With r2SCAN+D3(BJ), we obtain for C14H4Br6N4 [P-1] an average volume per atom of 15.1 A^3/atom.

With PBEsol, we obtain for MgLa2CrO6 [#148] an average volume per atom of 11.5 A^3/atom.

Calculations on Ba2AsTaO6 [#225] with PBEsol yield an average volume per atom of 14.1 A^3/atom.

With LDA, we obtain for CoPdAs [Pnma] an average volume per atom of 12.8 A^3/atom.

Calculations on TiP-type HfAs [#194] with PBEsol yield an average volume per atom of 19.4 A^3/atom.

Calculations on Ti4ZrTe10 [#164] with r2SCAN+D3(BJ) yield an average volume per atom of 27.6 A^3/atom.

With LDA, we obtain for CsGeO6Br [#149] an average volume per atom of 15.2 A^3/atom.

With MACE-MPA-0 (machine-learned potential), we obtain for Ti2TaMo [#123] an average volume per atom of 16.7 A^3/atom.

With PET-OMat-S (machine-learned potential), we obtain for BaPt2As [#122] an average volume per atom of 28.6 A^3/atom.

When MnO2 (I4/m) is measured, the volume is 11.43 Å³/atom (diffraction). Calculations on MnO2 [I4/m] with PBEsol (remark: not the ground state) yield an average volume per atom of 11.2 A^3/atom.

With SevenNet-0 (machine-learned potential), we obtain for BiSO [#139] an average volume per atom of 19.3 A^3/atom.

Experimentally, SrMnBi2 (I4/mmm) has a volume of 30.32 Å³/atom (diffraction). Calculations on SrMnBi2 [#119] with r2SCAN+rVV10 yield an average volume per atom of 29.8 A^3/atom.

With optB88-vdW, we obtain for MgHg2ZnTe4 [Pmm2] an average volume per atom of 34.4 A^3/atom.

Calculations on Cs2NiTeO6 [P-3m1] with PET-MAD-S 1.6 (machine-learned potential) yield an average volume per atom of 18.2 A^3/atom.

Measurements on C2HgN2 (I-42d) find a volume of 20.90 Å³/atom (diffraction). With HSE06+D3, we obtain for C2HgN2 [#122] an average volume per atom of 20.9 A^3/atom.

With PET-OMAD-S+D3(BJ) (machine-learned potential), we obtain for KSrSb [#129] an average volume per atom of 39.7 A^3/atom.

Calculations on Ta2WGe2 [#127] (under biaxial strain of +3% in the (001) plane) with LDA yield an average volume per atom of 15.9 A^3/atom.

With PET-MAD-S 1.6 (machine-learned potential), we obtain for Nb15Co [#65] (uniaxial strain ∥ [010]: +0.8%) an average volume per atom of 17.7 A^3/atom.

With optB88-vdW, we obtain for ZrPt2Se3Te3 [#156] an average volume per atom of 25.8 A^3/atom.

Calculations on In5P3Sb2 [#44] (under biaxial strain of +3% in the (001) plane) with r2SCAN yield an average volume per atom of 29.9 A^3/atom.

With M06-SX, we obtain for CoSn [#221] an average volume per atom of 15.8 A^3/atom.

Calculations on Li4UO5 [#87] with PBEsol yield an average volume per atom of 9.9 A^3/atom.

Calculations on Sc2Fe2Ge3 [Cmcm] with r2SCAN yield an average volume per atom of 16.6 A^3/atom.

With PBEsol, we obtain for Al3GaP4S12Se4 [P1] (+1% biaxial strain in the (001) plane) an average volume per atom of 23.1 A^3/atom.

Calculations on AgZnSbO4 [#82] with PBEsol yield an average volume per atom of 16.0 A^3/atom.

With SCAN+rVV10, we obtain for Pb2HgS2I2 [#12] an average volume per atom of 32.2 A^3/atom.

Calculations on RuMo3 [#11] (under 12 GPa pressure) with PBEsol yield an average volume per atom of 14.4 A^3/atom.

Calculations on GaAl2P2As [#156] with r2SCAN yield an average volume per atom of 21.2 A^3/atom.

With PBEsol, we obtain for TiIrSi [#62] (uniaxial strain ∥ [001]: -0.5%) an average volume per atom of 14.3 A^3/atom.

Calculations on PdIn5 [#123] (uniaxial strain ∥ [110]: +1.5%) with r2SCAN+rVV10 yield an average volume per atom of 24.7 A^3/atom.

With MS1, we obtain for CeCu2Pb2 [#139] an average volume per atom of 22.6 A^3/atom.

With PET-OMat-S (machine-learned potential), we obtain for HfTi2VO8 [#21] an average volume per atom of 12.3 A^3/atom.